First-principles data

We ran PW91 on IrCu [#221] and found that its calculated band gap is 0.00 eV.
We ran DFT-HSE06 on La4Zr3O12 [#148] and found that its calculated band gap is 5.48 eV.
We ran DFT-PBE on ordered ZnSe0.5Te0.5 [#156] (external pressure of 4 GPa) and found that its calculated band gap is 0.69 eV. In experiments on ZnSe0.5Te0.5 (alloy, F-43m) at ambient pressure, the band gap is 2.3 eV.
When cadmium metasilicate [#12] is calculated with HSE06@PBE, the calculated band gap is 3.88 eV. As measured, CdSiO3 (P21/c) has a band gap of 5.1 eV (powder, 10 K, synchrotron UV-VUV luminescence excitation edge).